DFT results

At the PET-OMat-S (machine-learned potential) level, Al3PdRh2Hf3 (P-62m) shows a mean atomic volume of 17.2 Å3/atom.
At the MACE-MPA-0 (machine-learned potential) level, TaNbGe (I4/mmm) shows an E_form of -0.33 eV per atom.
At the PBEsol level, Al2CuAgS4 (I-42m) shows a directional harmonic mean hole mass ⟨1/mh*⟩⁻¹ of 0.541 mₑ.
At the rVV10 level, Ti2TaS2Se4 (Cm) (ε_biax = -0.5% in the (001) plane) shows a mean atomic volume of 21.6 Å3/atom.
Measurements on C6H2Cl4 (P21/c) find a = 3.796, b = 10.518 Å (single crystal, 173 K, single-crystal X-ray diffraction, on the paper's own axes). According to rVV10, C6H2Cl4 (P2_1/c) has a lattice parameter a of 4.764 Å, a b-axis length of 10.84 Å, a unit-cell parameter c of 7.507 Å, a density ρ of 1.927 g/cc, a mean nearest-neighbor separation of 1.408 Å and a lattice parameter β (conventional cell) of 106.3 degrees.
At the LDA level, Sn2GeZnSe4 (Pm) shows a calculated smallest valence-to-conduction band gap at the same k-point of 0.285 eV.
At the RPA@PBEsol level, FeCrB4 (P6/mmm) (remark: doubtful: it includes the strain energy of another functional's geometry) shows an E_form of -0.13 eV per atom.
At the TASK level, Pt5S8Se2 (P-3m1) (at 0.5 GPa) shows a calculated smallest valence-to-conduction band gap at the same k-point of 1.116 eV.
At the PBEsol level, AgBC4N4 (P-43m) shows a mean atomic volume of 18.4 Å3/atom.
At the PBEsol level, ilmenite-type SnCaO3 (ε_biax = -4.5% in the (0001) plane) shows an average electron effective mass of 0.39 mₑ.
At the r2SCAN-L level, Ga2Cr5C3 (R-3m) shows a calculated band gap of 0.00 eV.
At the HSE06 level, Ni6MnCo2 (C2/m) shows a density of states within about 0.2 eV of the Fermi energy of 0.250 states/eV per atom, a spin polarisation of the electronic states near the Fermi level of -9.01 % and a highest spin magnetic moment among all atomic sites of 4.021 μB.